First-principles data

Compound & Space group & System & Theory & Remark & Result & expt. \\
\hline
NiZr4Te8 & P-3m1 & - & r2SCAN meta-GGA & - & D_calc 6.58 g/cm³; decomposition energy (negative if stable) 57 meV/atom; cohesive energy per atom 4.44 eV atom⁻¹; Fermi-level density of states 0.39 per eV per atom & - \\
Ni3Mn3V4O16 & R32 & - & r2SCAN+U & - & formation enthalpy -2.1 eV atom⁻¹ & - \\
RbCa2Mo2O8(OH)·H2O & Cm & - & HSE06 hybrid DFT & - & calculated E_g^dir 6.06 eV; calculated SOC-corrected band gap 6.03 eV; D_calc 3.24 g/cm³; decomposition energy (negative if stable) -4 meV/atom & - \\
Cu3O2 & R-3m & (11-20) surface & r2SCAN meta-GGA & on (11−20), next to Cu and O & energy barrier for dissociating gaseous H2 on the surface (r²SCAN) 0.64 eV; E_ads(dissociated H2, adjacent fragments, r2SCAN) -0.21 eV; r²SCAN transition state energy for dissociative chemisorption of H2 0.64 eV & - \\
NiZn6Al6Ge4P12 & I-43m & - & r2SCAN meta-GGA & - & net spin moment 0.0 μ_B/atom & - \\
TaNb2MoIr2Pt6 & Pmm2 & - & r2SCAN meta-GGA & - & net spin moment 0.0 μ_B/atom & - \\
Mn2Cr(BO3)3 & C2/c & - & HSE06 hybrid DFT & - & volume per atom 9 Å3/atom & - \\
Zr8N7 & Fm-3m & - & r2SCAN meta-GGA & - & volume per atom 13 Å3/atom & - \\
ScAgAl3 & Cmmm & (131) slab & r2SCAN meta-GGA & - & vacuum work function 4.1 eV & - \\
VSiO(PO4)2 & P4/ncc & - & r2SCAN+U & - & ΔV/V_0 on Li insertion 4.0 %; average Li intercalation voltage 1.81 V; ΔE vs. competing phases (Li-filled host) 151 meV/atom; incorporated Li content x (atoms/f.u.) 1; mean binding energy of lithium atoms in the host's interstices 1.81 eV & - \\
InGaO3 & Pna2_1 & - & G0W0 with spin-orbit coupling & - & calculated energy band gap 3.8 eV & InGaO3 (β-Ga2O3 type, C2/m): band gap = 3.3 eV (approximate) \\
Ba7Cu2Bi & Cmc2_1 & - & r2SCAN+rVV10 & - & D_calc 4.83 g/cm³; decomposition energy (negative if stable) 68 meV/atom; cohesive energy per atom 2.89 eV atom⁻¹; Fermi-level density of states 0.73 per eV per atom & - \\
LiTa3Os4 & I4_1/amd & (114) slab & r2SCAN meta-GGA & - & vacuum work function 4.1 eV & - \\
Co8Au & I4/mmm & - & r2SCAN meta-GGA & - & shear modulus 92 GPa; Young's modulus 239 GPa & - \\
Al2Si2O7 & P21/c & - & r2SCAN meta-GGA & - & D_calc 3.58 g/cm³; decomposition energy (negative if stable) 53 meV/atom; cohesive energy per atom 6.41 eV atom⁻¹ & Al2Si2O7 (metakaolinite): density = 2.6 g/cm³ (298 K) \\
BaCu9Al4 & R-3m & - & r2SCAN meta-GGA & - & surface energy γ of the lowest-energy face in its most stable termination 0.35 J/m²; work function of the most stable termination of the lowest-energy surface 2.80 eV & - \\
Ni2As & P4/nmm & - & r2SCAN meta-GGA & - & volume per atom 12 Å3/atom & - \\
YHf2N3 & P-3m1 & (0001) slab & r2SCAN meta-GGA & - & vacuum work function 3.6 eV & - \\
NaSrP & F-43m & - & r2SCAN meta-GGA & - & formation enthalpy -1.0 eV atom⁻¹ & - \\
Y2Nb2O7 & I4_1md & - & r2SCAN meta-GGA & - & bulk elastic modulus 184 GPa & - \\
Cu3Au-type PdCu3 & - & - & r2SCAN meta-GGA & - & formation enthalpy -0.1 eV atom⁻¹ & - \\
CsPt4CdB2 & I-42m & face: (0 0 1) & r2SCAN meta-GGA & with most of the surface rearranged & area fraction of {001} facets in the Wulff shape 36 % & - \\
Ag15Au2Ir15S32 & C2/m & - & r2SCANh & - & calculated energy band gap 0.8 eV & - \\
Hf3ZnO & Cmcm & (130) surface & r2SCAN meta-GGA & - & energy of hydrogen adsorption with the regularized-restored SCAN (r²SCAN) functional -1.22 eV & - \\
Li6Mo2Te3Se4 & C2 & - & r2SCAN+rVV10 & - & volume per atom 21 Å3/atom & - \\
RbZr10O4N8 & P2_1/m & - & r2SCAN meta-GGA & - & flatness of the Wulff construction 4.24; percentage of total facet area from the dominant form in the equilibrium morphology 70 %; ⟨γ⟩_Wulff 0.71 J/m² & - \\
CsLa8Au2Ge2As5Te2 & P-3m1 & - & r2SCAN+rVV10 & - & volume per atom 31 Å3/atom & - \\
LaBiAl2O6 & R3 & - & HSEsol & - & volume per atom 11 Å3/atom & - \\
K2CuNbO3Te & P4/nmm & - & r2SCAN meta-GGA & - & shear modulus 33 GPa; Young's modulus 83 GPa & - \\
V12O19 & P2 & - & r2SCAN, with faces that a learned potential relaxed and DFT didn't & - & E_form of a 5 nm particle from MLFF-relaxed slabs not re-relaxed in DFT -2.470 eV atom⁻¹ & - \\
15R-zinc sulfide & - & - & r2SCAN meta-GGA & - & volume per atom 20 Å3/atom & volume = 19.85 Å³/atom (15-layer polytype, diffraction) \\
Li2PbTeO6 & R3 & (0001) slab & r2SCAN+rVV10 & - & surface energy per unit area 0.4 J/m² & - \\